Calculated properties

DFT-PBEsol run on cubic CaHgKSb [P-43m, #215] finished: formation energy = -0.64 eV per atom
rSCAN run on triclinic C6H3I2NSe3 [P-1, #2] (remark: doubtful: it includes the strain energy of another functional's geometry) finished: formation energy = 0.21 eV per atom
rev-vdW-DF2 run on CdSnSi2O6 [R-3] finished: formation energy = -2.15 eV per atom
RPA@r2SCAN run on tetragonal F2Pd, Pnnm before geometry optimization finished: formation energy = -1.05 eV per atom [lab value: formation enthalpy = -495 kJ/mol (at 298 K, by solution calorimetry)]
SevenNet-l3i5 (machine-learned potential) run on Mn5Pt [P-62m] finished: formation energy = -0.06 eV per atom
DFT-r2SCAN run on rhombohedral Co3In2Ni3 [R3m, #160] finished: formation energy = 0.08 eV per atom
DFT-PBEsol run on tetragonal Ga3HgIr4 [P4/mmm, #123] finished: formation energy = -0.14 eV per atom
RPA@r2SCAN run on tetragonal AlLa2O6Sc [I4/m, #87] finished: formation energy = -3.70 eV per atom
r2SCAN+rVV10 run on orthorhombic Al2LaLuO6 [Imm2, #44] finished: formation energy = -3.70 eV per atom
DFT-PBEsol run on KP6 [Pm-3m] finished: formation energy = 0.45 eV per atom
DFT (LDA) run on MgCuSe2 [P-6m2] finished: formation energy = -0.55 eV per atom
optB88-vdW run on MnFePtCo [Imm2] (remark: doubtful: it includes the strain energy of another functional's geometry) finished: formation energy = -0.06 eV per atom
DFT-PBEsol run on RuNi2Cu2 [Imm2] finished: formation energy = 0.14 eV per atom
vdW-DF-cx run on Rb2Pb3Te5 [C2/m] finished: formation energy = -0.55 eV per atom
DFT-r2SCAN run on tetragonal FePd9Zn2 [P4/mmm, #123] (remark: doubtful: it includes the strain energy of another functional's geometry) finished: formation energy = -0.26 eV per atom
r2SCAN+D3(BJ)-ATM run on monoclinic C2N4O4S3 [C2/c, #15] finished: formation energy = 0.17 eV per atom
DFT-HSE06 run on KSbF4 [C2] (remark: doubtful: it includes the strain energy of another functional's geometry) finished: formation energy = -2.60 eV per atom
DFT-PBEsol run on orthorhombic Ag2CdSiTe4 [Aem2, #39] (remark: doubtful: it relaxed to a cell whose proportions differ from the given one's by over 8%) finished: formation energy = -0.06 eV per atom
DFT-r2SCAN run on monoclinic HgMg4S4Te [Cm, #8] finished: formation energy = -1.27 eV per atom
PET-OMat-S (machine-learned potential) run on SrPd3Au2 [P6/mmm] finished: formation energy = -0.50 eV per atom
DFT-r2SCAN run on rhombohedral BSSb [R-3m, #166] (remark: doubtful: it includes the strain energy of another functional's geometry) finished: formation energy = 0.47 eV per atom
DFT-r2SCAN run on monoclinic Co3Ni4Pd [C2/m, #12] (remark: doubtful: it includes the strain energy of another functional's geometry) finished: formation energy = 0.02 eV per atom
DFT-HSE06 run on tetragonal Au4Ti [I4/m, #87] finished: formation energy = -0.27 eV per atom
rVV10 run on Ta3VS6Se2 [P3m1] finished: formation energy = -1.00 eV per atom